{"compound": "KCr24S36", "space_group": "P-3m1", "method": "r²SCAN", "atomic volume [Å^3/atom]": 21}
{"compound": "AlAsO4", "space_group": "P21/c", "method": "r²SCAN", "atomic volume [Å^3/atom]": 11, "experiment": "AlAsO4 (P3121): volume = 13.68 Å³/atom (diffraction)"}